Compound, Space group, Case, Method, Remark, Result, measured
CsRb2IrO4, "I-4m2, #119", -, vdW-DF-C09, -, max. atomic spin moment ms 0.928 μ_B, -
CsC, Pnma, "(010) surface, 7.4 Å film", LDA, "doubtful: the cells may differ in a second way, such as a distortion that only some of them made, so their differences needn't come from the stated change", "computed direct gap Eg,dir 2.678 eV", -
CaScB4 (11-20) surface, "P6/mmm, #191", 6.3 Å film, HSE06, -, computed band gap 0.00 eV, -
hexagonal indium nitride, -, -, PET-OMat-S (machine-learned potential), -, E_form 0.03 eV/atom, formation enthalpy = -4.2 kcal/mol (298 K)
Ag3In (100) surface, "I4/mmm, #139", 8.3 Å film, PBEsol, -, γ_surf 1.02 J/m2, -
tetragonal perovskite PTO, -, "Fe replacing Pb, 1 in 8", PBEsol, -, net spin magnetisation per cell 4 μ_B; max. atomic spin moment ms 3.320 μ_B, -
Sn3GeO8, Pmmm, "neutral O vacancy (site 1 of 4), 24-atom cell, from the pure elements", SevenNet-0 (machine-learned potential), -, E_f 4.21 eV, -
Rb2NiCl5, "I4mm, #107", -, r²SCAN, -, magnetic moment per atom 0.12 μ_B/atom, -
NpOS, P4/nmm, "neutral Np vacancy, 24-atom cell", BEEF-vdW, -, net spin magnetisation per cell 17 μ_B; max. atomic spin moment ms 2.918 μ_B, -
Ag2HgGeSeTe3 (010) surface, "Cm, #8", 4.4 Å film, r²SCAN, -, E_vac − E_CBM 3.93 eV, -
corundum-type vanadium(III) oxide, "R-3c, #167", -, PBEsol, doubtful, E_form -2.40 eV/atom, formation enthalpy = -1210 kJ/mol (298 K)
YCoAl5, P4/mmm, -, AM05, -, density of states N(E) averaged over approximately EF ± 0.4 eV 0.317 states/eV per atom, -
Ti3Cu, Pm-3n, "neutral Ti-on-Cu antisite, 32-atom cell, Ti-rich", SOGGA, doubtful: it includes the strain energy of another functional's geometry, E_f 0.76 eV, -
SrRhGa, "P4/nmm, #129", -, PBEsol, -, wavenumber of the lowest-lying optical phonon at the Brillouin zone centre (negative if imaginary) 93.17 1/cm, -
M-yttrium niobate, -, -, DSH, -, computed largest gap near EF 6.430 eV; computed E_LUMO − E_HOMO 6.430 eV, "band gap = 4.56 eV (monoclinic fergusonite, powder, 300 K, diffuse reflectance)"
TiNbGaC, P-3m1, "neutral Ga vacancy, 32-atom cell", r²SCAN, -, average nearest-neighbor outward relaxation at the defect site -0.006 Å; maximum change in position of a host atom 0.095 Å, -
VNi14Ga, "P4/mmm, #123", "neutral vacant Ni site (site 5 of 5), 32-atom cell, from the pure elements", r²SCAN, doubtful, E_f 1.62 eV, -
MnHgSe2, "P63/mmc, #194", "neutral vacant Se site, 32-atom cell", r²SCAN, -, average nearest-neighbor outward relaxation at the defect site 0.164 Å; maximum change in position of a host atom 0.311 Å, -
hexagonal YH3O3, P63/m, "(0001) surface, 8.7 Å film", r²SCAN, -, "computed direct gap Eg,dir 4.598 eV", -
NiCu (001) surface, "I41/amd, #141", 8.7 Å film, HSE06, doubtful: it includes the strain energy of another functional's geometry, γ_surf 0.46 J/m2, -
CaV2O5, "P21/m, #11", "Na replacing Ca, 1 in 4", PBEsol+DMFT, -, largest long-lived d-shell local moment in the paramagnetic state 0.998 μ_B; largest instantaneous d-shell magnetic moment 1.588 μ_B, -
Cr3Si-type Nb3Rh, -, "Sn replacing Rh, 1 in 8", HISS, -, density of states N(E) averaged over approximately EF ± 0.4 eV 0.560 states/eV per atom, -
zirconium trialuminide, "C2/m, #12", "neutral interstitial H atom, 32-atom cell, Al-rich", PBEsol, doubtful: it relaxed to a cell whose proportions differ from the given one's by over 8%, E_f 0.21 eV, -
MgNb2Rh3 (110) surface, "P4/mmm, #123", 8.2 Å film, HSE06, doubtful: it includes the strain energy of another functional's geometry, γ_surf 2.08 J/m2, -